- β-Si3N4 [P63/m], neutral N interstitial, 28-atom cell: GGA-PBEsol theoretical widest gap near the Fermi level 1.993 eV, theoretical gap between filled and empty levels 0.600 eV [lab value: undoped Si3N4 (amorphous): band gap 5.0 eV (stoichiometric)]
- Cd₅ZnS₆ [P3m1], neutral S vacancy (site 4 of 6), 48 atoms per supercell: DFT-LDA theoretical widest gap near the Fermi level 0.949 eV, theoretical gap between filled and empty levels 0.949 eV
- MgF2 [Pa-3], Cu substituting for Mg, 25% Cu: HSE (remark: doubtful) theoretical widest gap near the Fermi level 4.809 eV [lab value: undoped MgF2 (P42/mnm): band gap 12.4 eV (reflectance)]
- GaAl₃AsSb₃ [R3m]: WC theoretical widest gap near the Fermi level 0.221 eV, theoretical gap between filled and empty levels 0.221 eV
- silicon dioxide (SiO₂) [P1], As-on-O substitution (site 3 of 8), 1 of 16 replaced: HSE (remark: doubtful) theoretical widest gap near the Fermi level 2.621 eV [lab value: undoped SiO2 (amorphous, fused silica): band gap 8.9 eV]
- Sc₂In₃Al₃N₈ [Cmm2]: DFT-LDA theoretical widest gap near the Fermi level 1.549 eV, theoretical gap between filled and empty levels 1.549 eV
- ScAlB₂N₄ [Pm]: GGA-PBEsol theoretical widest gap near the Fermi level 1.962 eV, theoretical gap between filled and empty levels 1.962 eV
- Ga₂Al₃P₅ [Imm2]: HSE06@PBE theoretical widest gap near the Fermi level 2.293 eV, theoretical gap between filled and empty levels 2.293 eV
- YSc2InN4 [I-4m2], Zn substituting for In, under -0.75% of biaxial strain in the (001) plane, 1 in 5: HSEsol theoretical widest gap near the Fermi level 1.531 eV, theoretical gap between filled and empty levels 0.000 eV
- Mo₂SSeTe₂ [P3m1]: LAK theoretical widest gap near the Fermi level 0.572 eV, theoretical gap between filled and empty levels 0.572 eV
- 4H-silicon carbide: GGA-PBEsol theoretical widest gap near the Fermi level 2.117 eV, theoretical gap between filled and empty levels 2.117 eV [lab value: band gap 3.26 eV (4H, 300 K)]
- Pt₄SeS₇, neutral Pt vacancy (next to 6 S) in a sheet, 36 atoms per supercell: HSE06@PBE theoretical widest gap near the Fermi level 1.466 eV, theoretical gap between filled and empty levels 0.418 eV
- Y₂TeO₆ [R-3], neutral Y vacancy, 36 atoms per supercell: GGA-PBE theoretical widest gap near the Fermi level 2.276 eV, theoretical gap between filled and empty levels 0.320 eV
- Rb₂BrI [P4/mmm]: PW91 theoretical widest gap near the Fermi level 4.062 eV, theoretical gap between filled and empty levels 4.062 eV
- SbPO₅ [C2/c], F-on-O substitution (site 3 of 3), 1 of 20 replaced: DFT-LDA theoretical widest gap near the Fermi level 1.998 eV, theoretical gap between filled and empty levels 0.000 eV
- Ga₂AlAs₃ [P2₁]: r²SCAN theoretical widest gap near the Fermi level 1.358 eV, theoretical gap between filled and empty levels 1.358 eV
- MgZnO₂ [P3m1]: HSE06@PBE theoretical widest gap near the Fermi level 3.438 eV, theoretical gap between filled and empty levels 3.438 eV [lab value: Mg0.5Zn0.5O (alloy): band gap 4.5 eV (film)]
- Tl₂Ga₂SeTe₃ [Fmm2], neutral Te vacancy (site 2 of 2), 32 atoms per supercell: HSE06@PBE theoretical widest gap near the Fermi level 0.633 eV, theoretical gap between filled and empty levels 0.633 eV
- InAl₃O₆ [R3], N-on-O substitution (3-fold site), dopant: N, 16.7%: PBE+D3 theoretical widest gap near the Fermi level 1.748 eV, theoretical gap between filled and empty levels 0.571 eV
- Mg3SeTe2 [Imm2]: HSE theoretical widest gap near the Fermi level 3.032 eV, theoretical gap between filled and empty levels 3.032 eV
- KLi4NbO5 [P-1], Mo substituting for Nb, 1 in 4: HSE theoretical widest gap near the Fermi level 2.361 eV, theoretical gap between filled and empty levels 2.347 eV, net spin moment of the cell 1 μB, largest spin moment on one atom 0.446 μB
- SiGe [Pmma], neutral antisite Ge on the Si sublattice, 32 atoms per supercell: HSE theoretical widest gap near the Fermi level 0.913 eV, theoretical gap between filled and empty levels 0.913 eV [lab value: Si0.5Ge0.5 (alloy, amorphous): optical gap 1.45 eV (film, hydrogenated a-Si,Ge:H, about 50 at.% Ge, glow discharge, Tauc plot)]
- 2H-molybdenum ditelluride [P6₃/mmc], neutral antisite Mo on the Te sublattice, (0001)-oriented, in-plane biaxial strain of +1%, supercell size 24 atoms: HSEsol theoretical widest gap near the Fermi level 0.211 eV, theoretical gap between filled and empty levels 0.000 eV [lab value: undoped MoTe2 (2H, P63/mmc): band gap 0.88 eV (300 K, infrared measurement at ambient conditions)]
- CsRbB₂C₁₄ [Cm]: HSE06@PBE theoretical widest gap near the Fermi level 0.676 eV, theoretical gap between filled and empty levels 0.676 eV